First-principles data

Ba<sub>2</sub>CeMoSe<sub>6</sub> (P4/mmm) was studied in DFT-PBEsol, where its volume equals 28.9 Å³/atom.

Within PET-OMat-S (machine-learned potential), In<sub>3</sub>GaAsSb<sub>3</sub> (Pmm2) (uniaxial strain ε = -0.8% along [010]) is found to have a volume of 33.0 Å³/atom.

Within Buckingham (force field), TiO<sub>2</sub> (P3<sub>1</sub>21) is found to have a volume of 21.4 Å³/atom. Measurements on TiO2 (P42/mnm) find a volume of 10.38 Å³/atom (diffraction).

SnPbSi<sub>2</sub>Ge<sub>4</sub> (I-4) (-1% (001) biaxial strain) was studied in DFT-r2SCAN, where its volume equals 24.9 Å³/atom.